Crystal & Symmetry & System & Theory & Remark & Result & experiment \\
\hline
Bi2Ir2O7 & Fd-3m & -0.75% biaxial strain in the (111) plane & PET-OMAD-S (machine-learned potential) & - & ΔE vs. the undeformed cell 1.500 meV/atom; average in-plane normal stress (+ tensile, − compressive) -2.594 GPa & - \\
cubic Laves phase LaFe$_2$ & - & - & r²SCAN+rVV10 & - & net spin moment 1.4 μB/atom & - \\
K2NaTiOF5 & I4mm & - & SevenNet-l3i5 (machine-learned potential) & - & mean atomic volume 15 Å^3/atom & - \\
tetragonal TiAu$_4$ & No. 87 & +1% uniaxial strain parallel to [100] & DFT-HSE06 & - & mean density of states in a window of roughly ±0.2 eV centred on E$_F$ 0.317 states/eV per atom; ΔE vs. the undeformed cell 0.368 meV/atom; uniaxial stress (+ tensile, − compressive) 0.800 GPa & - \\
tetragonal Fe$_5$Ga$_4$Si & No. 123 & - & DFT-PBEsol & - & D$_{calc}$ 8.607 g/cm³; avg. NN distance r$_{NN}$ 2.436 Å; cell parameter a 2.810 Å; lattice constant c 14.32 Å; mean first-shell distance at the Ga site 2.565 Å & - \\
monoclinic BaSCl & No. 12 & - & DFT-HSE06 & doubtful & harmonic average of the effective mass of holes over crystal directions 3.075 mₑ & - \\
trigonal ZrSn$_3$SSe$_7$ & No. 156 & - & HSE06+D3 & - & computed bandgap 1.1 eV & - \\
tetragonal Pt$_5$CuP & No. 123 & +0.75% (001) biaxial strain & PET-MAD-S 1.6 (machine-learned potential) & - & ΔE vs. the undeformed cell 1.695 meV/atom; average in-plane normal stress (+ tensile, − compressive) 2.415 GPa & - \\
orthorhombic MgCdZn$_2$O$_4$ & No. 25 & - & DFT-HSE06 & - & D$_{calc}$ 5.315 g/cm³; avg. NN distance r$_{NN}$ 2.001 Å; cell parameter a 3.315 Å; length of lattice vector b 6.702 Å; lattice constant c 4.661 Å; mean Zn-site bond distance (CN = 3) 1.993 Å & - \\
triclinic K$_2$SrZn$_2$Se$_3$S & No. 1 & - & DFT-r2SCAN & - & mean atomic volume 28 Å^3/atom & - \\
Li2I3BrF2 & I4mm & - & DFT-r2SCAN & doubtful: the gap is so narrow that the bands may be crossed or inverted & computed E$_g$^dir 0.437 eV & - \\
orthorhombic MnFe$_5$GeGa & No. 38 & +0.5% uniaxial strain parallel to [010] & DFT-HSE06 & - & computed bandgap 0.0 eV & - \\
tetragonal Y$_2$NiZn & No. 123 & - & HISS & - & mean atomic volume 21 Å^3/atom & - \\
monoclinic La$_2$Mo$_2$C$_3$ & No. 12 & - & DFT-PBEsol & doubtful: the average over energy may be far from the value at the Fermi level itself, and can even change the other way & mean density of states in a window of roughly ±0.2 eV centred on E$_F$ 0.414 states/eV per atom & - \\
tetragonal MgPb$_4$SSe$_4$ & No. 87 & -0.5% (001) biaxial strain & SG4 & - & computed bandgap 0.6 eV & - \\
kesterite-type Cu$_2$ZnGeSe$_4$ & - & - & DFT-HSE06 & - & computed E$_g$^dir 1.188 eV & band gap 1.38 eV (powder, diffuse reflectance) \\
FeBiO4 & I41/a & at 1.5 GPa & DFT (LDA) & - & mean density of states in a window of roughly ±0.4 eV centred on E$_F$ 0.323 states/eV per atom; DOS spin polarization near E$_F$ 76.30 %; max. atomic spin moment m$_s$ 2.575 μB & - \\
orthorhombic Fe$_3$B & No. 62 & +2% (010) biaxial strain & DFT-HSE06 & - & computed bandgap 0.0 eV & - \\
monoclinic HgCd$_2$SSe$_2$ & No. 8 & - & DFT (LDA) & - & Voigt–Reuss–Hill shear modulus 16.32 GPa; Young's modulus (Voigt–Reuss–Hill average) 44.82 GPa; ν$_{VRH}$ 0.373; longitudinal sound speed in the polycrystalline material 3.550 km/s; isotropic aggregate V$_S$ 1.597 km/s; Debye temperature from elastic constants 179.6 K & - \\
monoclinic SrBaO$_4$ & No. 12 & - & AM05 & - & electron band mass 0.57 mₑ & - \\
monoclinic Hf$_2$TiIrO$_8$ & No. 12 & - & DFT-r2SCAN & - & formation enthalpy -2.9 eV/atom & - \\
orthorhombic Cs$_2$AuAs & No. 63 & cell parameters taken from Cs$_2$AuSb & evGW0@r²SCAN & - & computed E$_g$^dir 1.417 eV & - \\
hexagonal SrAgSb & No. 187 & cell parameters taken from BaAgSb & WC & - & mean density of states in a window of roughly ±0.2 eV centred on E$_F$ 0.165 states/eV per atom & - \\
lithium niobate-type MgTiO$_3$ & - & +1.5% uniaxial strain parallel to [1$\bar{1}$00] & DFT (LDA) & - & harmonic average of the effective mass of holes over crystal directions 1.884 mₑ & - \\